First-principles data

According to r²SCAN-L, chalcopyrite CuGaSe2 (I-42d) has a lattice parameter along the a axis of 5.635 Å and a cell parameter along the c axis of 11.147 Å. When CuGaSe2 (I-42d) is measured, a = 5.61, c = 11 Å (chalcopyrite, 298 K).

According to SCAN, MnSn2 (manganese distannide) (I4/mcm, #140) has an atomic volume of 20.8 Å³/atom. Experiment gives it a volume of 20.13 Å³/atom (diffraction).

At the LDA level, PtSe2 (P-3m1) (remark: the same as without the splitting, since it is a metal in LDA) shows an ω_max(Γ) with LO-TO splitting of 220 cm⁻¹.

According to r²SCANh, orthorhombic cesium lead tribromide (remark: of the electrons alone, at long wavelengths) has a refractive index of 1.97 and a birefringence magnitude of 0.0338.

At the mBJ level, Ba2V2Te2O11 (P2_1/m, #11) (r2SCAN-optimized structure) shows a computed band gap of 3.70 eV.

According to AM05, NaCl-type ytterbium monophosphide has a lattice parameter along the a axis of 5.518 Å. Experiment gives YbP (Fm-3m) a = 5.551 Å (diffraction).

According to B3LYP, MnGeO3 (Pbca) has a formation energy from the elements of -1.92 eV/atom.

At the r²SCAN+D4 level, CuHg(SeO3)2 (P2_1/c, #14) shows a formation energy from the elements of -0.77 eV/atom.

At the r²SCAN+D4 level, rock-salt cerium mononitride shows a Ce spin magnetic moment ms of 0.58 μB.

At the rVV10 level, YNiSi3 (Cmmm, #65) shows a lattice parameter along the a axis of 3.967 Å, a b-axis lattice constant of 21.111 Å and a cell parameter along the c axis of 3.992 Å. Experimentally, YNiSi3 (Cmmm) has a = 3.93, b = 21.021, c = 3.96 Å (single crystal, single-crystal X-ray diffraction, on the paper's own axes).

According to r²SCAN+D3, Sr2CuO2Cl2 (SCOC) (I4/mmm, #139) has a formation energy from the elements of -2.44 eV/atom.

According to PBE, B2 ZrRu has an atomic volume of 17.5 Å³/atom. In experiments on it, the volume is 17.16 Å³/atom (diffraction).

According to LDA, orthorhombic zinc germanium dinitride (Pna2_1, #33) has a formation energy from the elements of -0.48 eV/atom.

According to BLYP, Sr3Cr2O8 (R-3m) has a formation energy from the elements of -2.66 eV/atom.

According to r²SCANh, rutile stannic oxide (P4_2/mnm, #136) has a θ_Debye of 557 K. Measurements on it find a Debye temperature of 563 K (rutile).

At the BLYP level, CdCl2-type nickel dichloride (R-3m, #166) (remark: it relaxed far from the starting structure) shows an atomic volume of 37.8 Å³/atom. Measurements on NiCl2 (R-3m) find a volume of 20.31 Å³/atom (diffraction).

According to r²SCAN+D3, tetragonal sodium tetrathioantimonate (remark: the highest polar mode's) has a TO phonon frequency at Γ of 396 cm⁻¹.

At the PBEsol level, enargite-type copper(I) tetrathiophosphate shows an atomic volume of 16.7 Å³/atom. In experiments on it, the volume is 17.52 Å³/atom (diffraction).

At the revPBE+D3 level, cubic BAs (F-43m) shows a shear modulus of a randomly oriented polycrystal of 134 GPa, a Young's modulus of a randomly oriented polycrystal of 307 GPa, an isotropic Poisson's ratio of 0.141, an elastic tensor component C11 of 282 GPa, an elastic tensor component C12 of 72.3 GPa and an elastic tensor component C13 of 72.3 GPa. Experiment gives it a shear modulus of 128 GPa (zincblende, single crystal, averaged), a Young's modulus of 388 GPa (cubic, single crystal), a Poisson's ratio of 0.22 (cubic), a C11 of 285 GPa (zinc blende, single crystal, surface acoustic waves and picosecond ultrasonics) and a C12 of 76 GPa (single crystal, 295 K, picosecond interferometry).

At the optB86b-vdW level, LaOBr (lanthanum oxide bromide) (P4/nmm, #129) shows a formation energy from the elements of -3.14 eV/atom.

At the AM05 level, chalcopyrite zinc germanium diarsenide (I-42d, #122) shows a bulk modulus of 66 GPa.

At the r2SCAN level, calomel (dimercury dichloride) shows an atomic volume of 28.2 Å³/atom. In the lab, it shows a volume of 27.35 Å³/atom (diffraction).

At the LDA level, Ba6SbB3S12 (P2_1/c, #14) shows a computed direct band gap of 2.31 eV.

According to r²SCAN0, orthorhombic zinc monoantimonide has a bulk modulus of 59 GPa. Experiment gives it a bulk modulus of 54.75 GPa (single crystal, 300 K, Hill average of ultrasonic elastic constants).

According to BEEF-vdW, Tl3AsSe3 (thallium arsenic selenide) (R3m, #160) has an elastic tensor component C33 of 17.3 GPa, an elastic tensor component C44 of 4.3 GPa and an elastic tensor component C66 of 3.8 GPa. Experimentally, it has a C33 of 37.2 GPa (acoustic velocity) and a C44 of 8.15 GPa (acoustic velocity).

At the HSE06 level, Cs2ZnSn3Se8 (P2_12_12_1, #19) (remark: it relaxed far from the starting structure) shows an atomic volume of 36.3 Å³/atom. Measurements on it find a volume of 32.44 Å³/atom (293 K, diffraction).

At the PBE+D3 level, RuSe2 (Pa-3) shows a formation energy from the elements of -0.48 eV/atom. When it is measured, the formation enthalpy is -170.55 kJ/mol.

At the r2SCAN level, RbBiGeS4 (P2_1/c, #14) shows a formation energy from the elements of -0.76 eV/atom.

At the r2SCAN level, Sc5Ge3 (P6_3/mcm, #193) shows a lattice parameter along the a axis of 7.941 Å and a cell parameter along the c axis of 5.907 Å. In experiments on it, a = 7.94, c = 5.88 Å (hexagonal).

According to r²SCAN0, AgIO3 (silver(I) iodate) (Pca2_1, #29) has a formation energy from the elements of -0.26 eV/atom. Experimentally, it has a formation enthalpy of -171 kJ/mol, or -0.355 eV per atom (at 298 K, from a thermochemical table).

At the G0W0@r²SCAN with spin-orbit coupling level, chalcopyrite AgFeSe2 (I-42d) (on the r2SCAN structure) shows a computed band gap of 1.22 eV. When it is measured, the band gap is 0.23 eV (chalcopyrite).

At the r²SCAN+rVV10 level, KAg2SbS4 (I-42m, #121) shows a formation energy from the elements of -0.48 eV/atom.